First-principles data

Measurements on unstrained Cu2CdGeSe4 (tetragonal stannite, I-42m) find a band gap of 1.2 eV (single crystal, 300 K, optical absorption). We ran PBEsol+D3(BJ) on tetragonal copper cadmium germanium selenide ((001) in-plane biaxial strain of +2%, no out-of-plane cell relaxation) and found that its theoretical band-gap energy is 0.00 eV. We ran HSE on In4O8Si (space group C2/m) (P = 12 GPa) and found that its theoretical band-gap energy is 3.10 eV. We ran GGA-PBEsol on CGeSi3 (space group C2/m) and found that its theoretical band-gap energy is 0.00 eV. When Ca4Hf3TiO11 (space group Pm) (on the lattice of Sr4Hf3TiO11) is calculated with HSEsol, the theoretical band-gap energy is 0.82 eV. As measured, Sr2NiWO6 (I4/m) has an optical gap of 3.17 eV (from a Tauc plot for direct transitions, at room temperature, by diffuse reflectance, on a powder). When Sr2NiWO6 (space group I4/m) (-1% uniaxial strain along [001]) is calculated with vdW-DF-cx, the theoretical band-gap energy is 0.73 eV. When Ge2Pt3SiTi3 (space group Imm2) is calculated with r²SCAN, the theoretical band-gap energy is 1.11 eV. When BaSnO3 (Pm-3m) at ambient pressure is measured, the band gap is 3.0 eV. When barium metastannate (space group R-3) (P = 10 GPa) is calculated with HSE, the theoretical band-gap energy is 4.80 eV. We ran HSE on BaCa2NP (space group P4/mmm) and found that its theoretical band-gap energy is 0.50 eV. We ran r2SCANh on AsCd2Sb3Sn2 (space group C2) ((100) in-plane biaxial strain of -2.25%, no out-of-plane cell relaxation) and found that its theoretical band-gap energy is 0.47 eV. We ran HSE on Cu2GeHgSeTe3 (space group Cm) (remark: doubtful) and found that its theoretical band-gap energy is 0.31 eV. We ran PBEsol+DMFT on CaMn2O5 (space group Pmmn) (remark: not the ground state) and found that its theoretical band-gap energy is 1.53 eV. When hexagonal dirubidium hexafluoromanganate (opposite spins on successive (0001) layers) is calculated with evGW0@r2SCAN, the theoretical band-gap energy is 8.08 eV.